DFT results

Nb2W4C3N3 (P3m1) was studied in TM, where its volume equals 11 Å³/atom. As measured, unstrained C6H8N2O2 (P21/c) has a volume of 9.13 Å³/atom (100 K, diffraction). C6H8N2O2 (P21/c) (-1.2% biaxial strain in the (001) plane) was studied in r2SCAN+D4, where its volume equals 8 Å³/atom. Li2MnAs2O7 (C2/c) was studied in r²SCAN, where its largest spin moment on one atom equals 4.530 μB. In2GaSe2S (P3m1) was studied in r2SCAN+D3(BJ), where its energy of formation equals -0.7 eV/atom. CuGe2SSe2 (Imm2, no. 44) was studied in r²SCAN, where its energy of formation equals -0.1 eV/atom. Within r2SCAN+D3(BJ), W3S2Se2Te2 (P3m1, no. 156) (-2% biaxial strain in the (0001) plane) is found to have a lattice constant a of 3.256 Å, a lattice constant c of 20.62 Å, a density of 9.027 g/cm³, a mean distance to the nearest neighbour of 2.544 Å, a shortest distance from W to its first shell of neighbours of 2.425 Å and a longest distance from W to its first shell of neighbours of 2.686 Å. Within PBEsol+DMFT, Pd3CoHf2Ge3 (Amm2, no. 38) is found to have a calculated band gap of 0.0 eV. Within r²SCAN, Co3PtB2 (Fmm2, no. 42) is found to have a net moment of 0.7 μB/atom.